Calculated properties

We ran BEEF-vdW on ordered Hf0.5Zr0.5SeTe [P2/m] (remark: without LO-TO splitting) and found that its highest phonon wavenumber at q = 0 (without LO–TO splitting) is 211 1/cm.

When NaGaO2 [R-3m] ((0001)-plane biaxial strain: +3%, cell clamped out of plane) is calculated with r²SCAN (remark: without LO-TO splitting), the highest phonon wavenumber at q = 0 (without LO–TO splitting) is 544 1/cm.

When Al3PAs2 [P3m1] is calculated with PET-OMAD-S (machine-learned potential) (remark: without LO-TO splitting), the highest phonon wavenumber at q = 0 (without LO–TO splitting) is 424 1/cm.

When Zr3NbPd8 [C2/m] is calculated with GGA-PBEsol (remark: without LO-TO splitting), the highest phonon wavenumber at q = 0 (without LO–TO splitting) is 205 1/cm.

When TeSe2 [C2/m] (-1% uniaxial strain along [001]) is calculated with optB86b-vdW (remark: doubtful: it relaxed to a cell whose proportions differ from the given one's by over 8%; without LO-TO splitting), the highest phonon wavenumber at q = 0 (without LO–TO splitting) is 175 1/cm.

We ran GGA-PBEsol on Li2ScBO4 [I-4] (remark: without LO-TO splitting) and found that its highest phonon wavenumber at q = 0 (without LO–TO splitting) is 828 1/cm.

When LiZnSBr [P3m1] is calculated with PET-OMat-S (machine-learned potential) (remark: without LO-TO splitting), the highest phonon wavenumber at q = 0 (without LO–TO splitting) is 375 1/cm.

When hexagonal close-packed Ru (uniaxial strain ∥ [0001]: -1.5%) is calculated with GGA-PBEsol (remark: without LO-TO splitting), the highest phonon wavenumber at q = 0 (without LO–TO splitting) is 288 1/cm.

We ran r²SCAN on ecandrewsite (ZnTiO3) (uniaxial strain ∥ [0001]: +1.5%) (remark: without LO-TO splitting) and found that its highest phonon wavenumber at q = 0 (without LO–TO splitting) is 703 1/cm.

When Ba2HgTe2F2 [P-4m2] is calculated with SevenNet-0 (machine-learned potential) (remark: without LO-TO splitting), the highest phonon wavenumber at q = 0 (without LO–TO splitting) is 226 1/cm.

We ran Stillinger-Weber (force field) on ordered Cd0.5Zn0.5Se0.25Te0.75 [R3m] (remark: without LO-TO splitting) and found that its highest phonon wavenumber at q = 0 (without LO–TO splitting) is 273 1/cm.

We ran r²SCAN on cuprite Cu2O (remark: without LO-TO splitting) and found that its highest phonon wavenumber at q = 0 (without LO–TO splitting) is 646 1/cm. In experiments on it, the highest zone-centre phonon is 605 cm⁻¹ (cuprite, single crystal, infrared reflectance with Kramers-Kronig transformation).